GaN in P63/mmc by MACE-MPA-0 (machine-learned potential) -> cell volume per atom 10 A^3/atom [expt.: GaN (P63mc): volume = 11.52 Å³/atom (diffraction)]
Fe in I4/mmm, +0.8% biaxial strain in the (001) plane by MACE-MPA-0 (machine-learned potential) -> highest Gamma-point phonon wavenumber of the calculated cell 119.2 cm-1
zinc-blende GaAs, +1% isotropic strain within the (110) plane by Tersoff (force field) -> E(ε) − E(0) 1.929 meV atom⁻¹, mean biaxial stress (tension positive) 1.365 GPa
ordered Hf₀.₅Zr₀.₅O₂ in #7, at 4 GPa by r2SCAN -> first-shell O bond distance (max.) 2.234 Å, relative volume variation -2.299 %
In₄NAsSb₂ in #160 by LDA -> density of states within about 0.2 eV of the Fermi energy 0.216 states/eV per atom
VRh₂Sn in #139, +1% isotropic strain within the (001) plane by PET-OMat-S (machine-learned potential) -> cell volume per atom 16 A^3/atom [expt.: unstrained VRh2Sn (I4/mmm): volume = 15.04 Å³/atom (diffraction)]
LiScSe₂ in #33, at the lattice parameters of LiInSe₂ by LDA (remark: doubtful) -> reciprocal of the direction-averaged inverse hole effective mass 2.029 m_e
ReTiMo2Te8 in Pmm2 by rVV10 -> cell volume per atom 27 A^3/atom